trigonal InGaAlN3 in P3m1 was studied in r2SCAN, where its computed band gap equals 0.85 eV.

Within PBE, Mo2Cr2CN3 in P3m1 (remark: doubtful) is found to have an energy of formation of -0.36 eV/atom.

Within PET-MAD-S 1.6 (machine-learned potential), orthorhombic ZnCd2F2Br4 in Immm is found to have a volume of 27.4 Å³/atom.

Within vdW-DF, trigonal Ge2Mn2O5 in P-3m1 is found to have a volume of 12.7 Å³/atom.

Within SevenNet-l3i5+D3(BJ) (machine-learned potential), trigonal LaLuO3 in P3m1 (remark: without LO-TO splitting) is found to have a top optical phonon of 517 cm-1.

Within MACE-MPA-0+D3(BJ) (machine-learned potential), TiSiO4 in P2 (-0.5% biaxial strain in the (001) plane) is found to have a volume of 14.9 Å³/atom.

Within EAM (force field), W4Mo3 in Fmm2 is found to have a lowest optical phonon at the zone centre (negative if imaginary) of 57.02 cm⁻¹.

Within GFN1-xTB (tight binding), Ge3Si in C2/m (-3% biaxial strain in the (001) plane) is found to have an energy relative to the unstrained cell of 17.73 meV/atom and a mean in-plane stress, positive in tension of -4.095 GPa.

tetragonal ScH2F in P4/mmm was studied in PBE, where its elastic constant C13 equals 8.89 GPa, its elastic constant C33 equals 261.8 GPa, its elastic constant C44 equals 14.01 GPa, its Poisson's ratio (Hill average) equals 0.291, its longitudinal speed of sound in a polycrystal equals 7.153 km/s and its transverse speed of sound in a polycrystal equals 3.882 km/s.

Within PBE0@PBE, rhombohedral Rb2TeCl3I3 in R3m (in the Cs2TeCl3I3 lattice) is found to have a computed smallest direct gap of 3.497 eV.

Within r2SCAN, WMoO5 in C2/m (C2/m order with 71% unlike pairs) (remark: doubtful: it includes the strain energy of another functional's geometry) is found to have an energy of formation of -2.17 eV/atom.

trigonal Mg6S2Se3Te in P3m1 was studied in PET-MAD-S 1.6 (machine-learned potential), where its shear modulus (Hill average) equals 17.51 GPa, its Young's modulus (Hill average) equals 46.80 GPa, its elastic constant C11 equals 73.48 GPa, its elastic constant C12 equals 37.60 GPa, its elastic constant C13 equals 33.38 GPa and its elastic constant C33 equals 74.41 GPa.

rhombohedral NaLiNb2O6 in R3 (ε_biax = -3.6% in the (0001) plane, all other strains zero) was studied in HSE06@PBE, where its computed smallest direct gap equals 5.300 eV.

Within PBEsol, monoclinic TaNb3As2P2 in Cm ((001) in-plane biaxial strain of +2%) is found to have an energy relative to the unstrained cell of 11.26 meV/atom and a mean in-plane stress, positive in tension of 5.524 GPa.

Within r2SCAN+D4, low quartz (SiO2) is found to have a computed smallest direct gap of 6.931 eV. When SiO2 (P42/mnm) is measured, the optical gap is 8.75 eV (single crystal, 290 K, optical absorption threshold).

rhombohedral Cu2Co3Ni3 in R-3m (at 10 GPa) was studied in PBEsol, where its net moment equals 0.82 μB/atom.